formula, symmetry, method, volume [Å³ per atom], experimental value
BaIrF₆, No. 148, DFT-r2SCAN, 14.3, "volume = 14.38 Å³/atom (293 K, diffraction)"
RuGa₂, No. 70, r2SCAN+rVV10, 13.9, -
Ni2InSbO6, R3, r2SCAN+U, 11.1, -
ordered Sc₀.₂₅In₀.₇₅N, No. 8, DFT-r2SCAN, 15.3, -